## Mg$_{2}$CdTe$_{3}$ (space group Cmc2$_{1}$, #36)
r2SCAN meta-GGA results
formation energy: -0.89 eV/atom

## SnGe$_{7}$Si$_{4}$ (space group P1, #1), +0.8% equibiaxial strain in (001)
r2SCAN meta-GGA results
first-shell Sn bond distance (max.): 2.622 Å
strain component in the direction normal to (001): -0.288 %

## YZrInGa (space group F-43m)
r²SCAN+D3(BJ) results
N(E) within ~0.2 eV of E$_{F}$: 1.084 states/eV per atom
mean magnitude of the group velocity on the Fermi surface: 3.198 10⁵ m/s

## Li$_{2}$SrSnSe$_{4}$ (space group I-42m, #121)
DFT (PBEsol) results
formation energy: -1.14 eV/atom

## Ru$_{5}$Ge (space group P2/m, #10), uniaxial strain ε = -1% along [010]
SOGGA results
average volume per atom: 13.4 Å^3/atom

## Cd$_{6}$HfO$_{8}$ (space group Fm-3m, #225)
MACE-MPA-0 (machine-learned potential) results
average volume per atom: 14.4 Å^3/atom

## rock-salt CaO (space group Fm-3m)
r²SCAN+D4 results
theoretical minimum direct band gap: 4.571 eV
experiment: smallest direct gap = 6.88 eV (NaCl type, single crystal, 2 K, direct gap at X point)

## Mo$_{4}$WRu (space group P4/mmm, #123)
DFT (PBEsol) results
in-plane ρλ product: 7.605 10⁻¹⁶ Ω m²
ρ × λ parallel to the c axis: 12.95 10⁻¹⁶ Ω m²
Hill-averaged Poisson ratio: 0.329
longitudinal wave velocity of the polycrystalline aggregate: 6.000 km s⁻¹
transverse sound velocity v$_{t}$ of the polycrystalline aggregate: 3.031 km s⁻¹
θ$_{D}$ from elastic constants: 409.0 K

## SrAl2C2 (space group P-3m1)
r2SCAN meta-GGA results
formation energy: -0.28 eV/atom

## hcp Rh (space group P63/mmc), at 8 GPa
r2SCAN meta-GGA results
relative volume variation: -2.637 %

## Cu$_{2}$HgSnSe$_{2}$Te$_{2}$ (space group Fmm2, #42)
PET-OMAD-S (machine-learned potential) results
frequency of the lowest Γ-point optical mode (negative values denote imaginary frequencies): 31.44 1/cm

## Ti$_{2}$AgCu (space group P4mm, #99)
r2SCAN meta-GGA results
lattice parameter a: 3.175 Å
lattice constant c: 6.140 Å
density: 7.169 g cm⁻³
nearest-neighbor distance averaged over all atoms: 2.680 Å
mean separation ⟨d⟩ between titanium and its 14 closest neighbors: 2.915 Å

## Si$_{7}$C (space group Amm2, #38), constrained to the Ge$_{7}$C lattice
PET-OMat-S (machine-learned potential) results
remark: without LO-TO splitting
top zone-centre optical mode: 523 1/cm

## NbTiSi (space group Fmmm)
PET-OMat-S (machine-learned potential) results
remark: without LO-TO splitting
top zone-centre optical mode: 415 1/cm

## AgAlSe$_{2}$ (space group P-4m2, #115)
PBEsol+D3(BJ) results
average volume per atom: 23.4 Å^3/atom
experiment: AgAlSe2 (I-42d): volume = 23.83 Å³/atom (diffraction)

## ordered MgGeAs$_{1.5}$P$_{0.5}$ (space group C2, #5)
MACE-MPA-0 (machine-learned potential) results
bulk modulus K: 59 GPa

## In$_{3}$SbSeS (space group Cmcm, #63)
DFT (PBEsol) results
formation energy: -0.32 eV/atom

## Sr$_{2}$Fe$_{2}$OS$_{2}$Cl$_{2}$ (space group I4/mmm, #139), under uniaxial strain of +2% in the [001] direction, other dimensions fixed
r²SCAN+rVV10 results
N(E) within ~0.2 eV of E$_{F}$: 0.317 states/eV per atom
degree of spin polarisation around E$_{F}$: -99.96 %
maximum atom-resolved spin moment: 3.578 μB

## HgAl$_{4}$As$_{4}$S (space group R3m, #160), constrained to the HgGa$_{4}$As$_{4}$S lattice
HISS results
theoretical band gap: 2.49 eV

## NaLiMgTe$_{2}$ (space group P3m1, #156)
DFT (PBEsol) results
directional harmonic mean hole mass ⟨1/m$_{h}$*⟩⁻¹: 0.604 m0
Hill shear modulus: 13.42 GPa
E$_{Hill}$: 34.14 GPa
C11: 49.57 GPa
C12: 20.73 GPa

## Cs$_{2}$AuCl (space group Cmcm, #63)
DD-r²SCANH results
theoretical band gap: 1.86 eV

## RbCaH$_{2}$F (space group P4/mmm, #123)
DFT-LDA results
average high-frequency dielectric constant: 2.927
n$_{avg}$ (long-wavelength limit, mean over directions): 1.711
Δn (n$_{e}$ − n$_{o}$): -0.046

## MoCu2 (space group I4/mmm)
optB88-vdW results
frequency of the lowest Γ-point optical mode (negative values denote imaginary frequencies): 143.3 1/cm

## MnNi3S4 (space group P-43m), -1.5% biaxial strain in the (110) plane
r2SCAN meta-GGA results
N(E) within ~0.2 eV of E$_{F}$: 0.530 states/eV per atom
energy relative to the unstrained structure: 3.067 meV per atom
average of the two in-plane principal stresses (tension taken as positive): -1.953 GPa

## Sr$_{2}$MnSnO$_{6}$ (space group I4/m, #87), -2.4% equibiaxial strain in (001)
r2SCAN meta-GGA results
maximum atom-resolved spin moment: 2.590 μB
energy relative to the unstrained structure: 14.58 meV per atom
average of the two in-plane principal stresses (tension taken as positive): -8.307 GPa

## AlSb (space group P4$_{2}$/mnm, #136), constrained to the GaSb lattice
r2SCAN meta-GGA results
theoretical minimum direct band gap: 1.369 eV
experiment: unstrained AlSb (F-43m): smallest direct gap = 2.3 eV

## CsInTe2 (space group C2)
B3PW91 results
theoretical band gap: 2.65 eV
experiment: CsInTe2 (I4/mcm): band gap = 2.16 eV

## HfTi$_{4}$Mn (space group C2/m, #12), -3.6% equibiaxial strain in (001)
r2SCAN meta-GGA results
remark: without LO-TO splitting
top zone-centre optical mode: 322 1/cm

## NiZrO$_{3}$ (space group R-3, #148), +0.5% equibiaxial strain in (10-10)
DFT (PBEsol) results
total magnetic moment per atom: 0.40 Bohr magnetons per atom

## ZnAs$_{2}$ (space group Pna2$_{1}$, #33)
r2SCAN meta-GGA results
frequency of the lowest Γ-point optical mode (negative values denote imaginary frequencies): 57.61 1/cm

## Li2CaMgBr4Cl2 (space group P1), +2% uniaxial strain along [010], other dimensions held
MGGAC results
theoretical minimum direct band gap: 6.248 eV

## Pb$_{3}$Si$_{2}$C$_{3}$ (space group Fmm2, #42)
r2SCAN meta-GGA results
formation energy: 0.72 eV/atom